AuInHfF6 (space group P-1) (no spin) was studied in r2SCAN, where its V/N equals 14.9 Å^3/atom.
Mn₂Sr₂BaSi₄O₁₄ (space group C2, #5) was studied in r2SCAN+U, where its V/N equals 12.8 Å^3/atom. Measurements on it find a volume of 12.64 Å³/atom (diffraction).
Ir₂P (space group Fm-3m, #225) was studied in r2SCAN, where its V/N equals 14.2 Å^3/atom. Experiment gives it a volume of 14.19 Å³/atom (diffraction).
Zr3Be3Si2B (space group Fdd2) was studied in r2SCAN, where its V/N equals 13.6 Å^3/atom.
WRuO₄N (space group Cmmm, #65) was studied in r2SCAN+rVV10, where its V/N equals 13.3 Å^3/atom.
Within r2SCAN, Hf₂MnCaSe₆ (space group P2₁2₁2₁, #19) is found to have a V/N of 24.6 Å^3/atom.
PdCuRb₄S₄ (space group C2/m, #12) was studied in r2SCAN+rVV10, where its V/N equals 25.7 Å^3/atom.
AgMoAsS (space group Pmn2₁, #31) was studied in r2SCAN+rVV10, where its V/N equals 18.6 Å^3/atom.
Within r2SCAN, NbZr₂YO₈ (space group Fmm2, #42) is found to have a V/N of 11.8 Å^3/atom.
Within r2SCAN+rVV10, MgGe2Bi2 (space group C2/m) is found to have a V/N of 28.0 Å^3/atom.
Pt3GeSe5 (space group R-3m) was studied in r2SCAN+rVV10, where its V/N equals 20.5 Å^3/atom.
Within r2SCAN, Fe₂Mn₂Ho₂Si₂CN (space group C2/m, #12) is found to have a V/N of 13.6 Å^3/atom.
Within r2SCAN, Nb₂RuO₆ (space group I4/mmm, #139) is found to have a V/N of 10.0 Å^3/atom.
Au₂Ta₃ (space group I4/mmm, #139) (no spin) was studied in r2SCAN, where its V/N equals 17.6 Å^3/atom.
Within r2SCAN, Fe₃VScY (space group P6₃mc, #186) is found to have a V/N of 16.5 Å^3/atom.
Within r2SCAN, Ru₅Co₂ (space group Cmcm, #63) is found to have a V/N of 12.8 Å^3/atom.